Computed values

NiFe in Pm$\bar{3}$m, cubic by GGA-PBEsol -> electronic DOS in a window of about ±0.2 eV centered on the Fermi energy 1.554 states/eV per atom, average electron speed at the Fermi level 2.401 10⁵ m/s, spin polarization near the Fermi level -83.17 %, largest local magnetic moment (spin contribution) 2.675 μ_B; vs lab value: NiFe (alloy, Fm-3m): ordered moment = 2.6 μB (for Fe, neutron diffuse scattering)